crystal & space group & system & measured & theory & remark & highest zone-center phonon [cm⁻¹] \\
\hline
SiO$_2$ & Imma, No. 74 & - & SiO2 (P42/mnm): highest zone-centre phonon = 966.2 cm⁻¹ (Raman) & CHGNet 0.3.0 (machine-learned potential) & without LO-TO splitting & 1211 \\
rock-salt AgBr & - & - & highest zone-centre phonon = 85 cm⁻¹ (25 K, far-infrared reflection) & PET-OMAD-S (machine-learned potential) & without LO-TO splitting & 89 \\
1T-NbSe$_2$ & - & ε$_{biax}$ = -1% in the (0001) plane & - & GFN1-xTB (tight binding) & without LO-TO splitting & 280 \\
GaTlCo$_4$Re$_2$ & R$\bar{3}$m, No. 166 & - & - & PET-OMat-S (machine-learned potential) & not the ground state; without LO-TO splitting & 283 \\